1. ReTeS in No. 216: r²SCAN+rVV10 lowest optical vibration at Γ 92 cm⁻¹, highest vibration at Γ, with the longitudinal shift 451 cm⁻¹
2. ThLa₂ in No. 186: PBEsol logarithmic mean energy of the phonons that couple 7.5 meV, London penetration depth without defects 74 nm, coherence length without defects 29 nm, spread of the superconducting gap over the Fermi surface 20 %, product of λ and the phonons' mean square energy 80 meV²
3. Cu₂TlS₂ in No. 62: r²SCAN volume 18.6 Å³/atom [experiment: Cu2TlS2 (I4/mmm): volume 19.09 Å³/atom (diffraction)]
4. SrBi2Sb2O9 in I4/mmm: r²SCAN formation energy -1.75 eV/atom